DFT results

Q: What does PET-OMAD-S+D3(BJ) (machine-learned potential) give for rhombohedral MgLa2HfO6 (R-3, No. 148)?
A: The Voigt–Reuss–Hill shear modulus is 72.48 GPa, the E_Hill is 185.6 GPa, the elastic constant C11 is 253.9 GPa, the elastic constant C12 is 117.0 GPa, the elastic constant C13 is 73.85 GPa and the elastic constant C33 is 237.4 GPa.

Task: estimate the LDA result for tetragonal MgCdZn2 (I4/mmm, No. 139).
Answer: mean atomic volume 16.4 Å^3/atom

Q: What does SevenNet-0 (machine-learned potential) give for rhombohedral In5NAs3Sb (R3m, No. 160)?
A: The bulk modulus B is 47 GPa.

Task: estimate the MACE-MPA-0 (machine-learned potential) result for Sc2Cu2Zn (Immm).
Answer: lowest ω_opt(Γ) (< 0 if imaginary) 88.77 cm⁻¹

Q: What does PBEsol give for tetragonal Hg3SeTe2 (I-4m2, No. 119) (ε_[100] = -1.5%, uniaxial)?
A: The lowest ω_opt(Γ) (< 0 if imaginary) is 17.37 cm⁻¹.

Task: estimate the LDA result for orthorhombic NbMoSi4C6 (Pmm2, No. 25).
Answer: average DOS within approximately ±0.4 eV of the Fermi level 0.304 states/eV per atom

Task: estimate the HSE12s result for cubic HfIr3 (Pm-3m, No. 221).
Answer: mean atomic volume 15.1 Å^3/atom
In the lab, it shows a volume of 15.23 Å³/atom (diffraction).

Task: estimate the r2SCAN result for post-perovskite magnesium metagermanate (Cmcm, No. 63) (ε_[010] = +2.25%, uniaxial).
Answer: mean atomic volume 9.2 Å^3/atom
When unstrained MgGeO3 (C2/c) is measured, the volume is 10.88 Å³/atom (293 K, diffraction).